Simulation summary

Sc3PtNi2 (P4/mmm), Lu substituting for Sc (8-fold site), 1 in 12 | r2SCAN+rVV10 | substitution energy: 0.10 eV
LaAsS (Pnma), neutral La vacancy, 48-atom cell, from the pure elements | PBEsol | E_f: 7.68 eV
Sn₂HgBi₂ (P-1, #2), (100) slab, 8.8 Å film | LDA | work function φ: 4.47 eV
Ba8Ga3FeSe4 (Cm) | PBEsol | DOS within ~0.4 eV of EF: 0.692 states/eV per atom | near-EF spin polarization: -14.93 % | maximum local spin moment: 2.436 Bohr magnetons | enthalpy of mixing ΔH_mix from the Cmcm end members Ba₂GaSe and Ba₂FeSe: 1.826 meV/atom
Pt₂S₃ (C2/m, #12), boron atom occupying a sulfur lattice site (site 3 of 3), 1 in 18 | HSE06+D3(BJ) | substitution energy: 1.25 eV
FeCoNi₄S₈ (I-4m2, #119) | PBEsol | DOS within ~0.4 eV of EF: 0.508 states/eV per atom
Rb₂AgRhCl₆ (Fm-3m, #225), (110) slab, 10.5 Å film | PBEsol | electron affinity (EA): 5.71 eV
InGaB₂N₄ (I-42m, #121), neutral gallium-on-indium antisite, 72-atom cell, from the pure elements | SevenNet-l3i5+D3(BJ) (machine-learned potential) | E_f: -2.40 eV
Sc₂ZrN₃ (P-3m1, #164), (10-10) slab, 8.3 Å film | HSE06 (remark: doubtful: it includes the strain energy of another functional's geometry) | surface energy: 2.85 J m-2
Sr2Ca4La (P3m1), (11-20) surface, 5.8 Å film | WC (remark: doubtful) | DOS within ~0.2 eV of EF: 1.052 states/eV per atom
NbS₂H (R3m, #160), free-standing 2D crystal, 3 layers | HSE06+D3 (remark: doubtful) | electron affinity (EA): 4.06 eV
gupeiite (Fe₃Si) | AM05 | DOS within ~0.4 eV of EF: 0.917 states/eV per atom | near-EF spin polarization: 13.49 % | maximum local spin moment: 2.428 Bohr magnetons [experiment: ordered moment 1.35 μB (DO3 ordered, for Fe, polarized neutron diffraction)]
CsZn₄P₂As (P4/mmm, #123), neutral arsenic vacancy, 32-atom cell | r²SCAN (remark: doubtful) | theoretical largest spacing between adjacent energy levels near the Fermi level: 0.260 eV
Sr5Sn3 (Fmmm), neutral Sr vacancy (5-fold site), 32-atom cell, Sn-rich | LDA (remark: doubtful: it includes the strain energy of another functional's geometry) | E_f: 1.60 eV
LaPd₂F₈ (C2/m, #12), nickel atom occupying a palladium lattice site, 1 in 6 | r2SCAN+rVV10 (remark: doubtful: the cells may be in different spin or electronic states, so their differences needn't come from the stated change) | DOS within ~0.4 eV of EF: 0.201 states/eV per atom
La3Ga2Ge4 (C2/m), (001) surface, 8.5 Å film | HSE06 (remark: doubtful: it includes the strain energy of another functional's geometry) | surface energy: 0.61 J m-2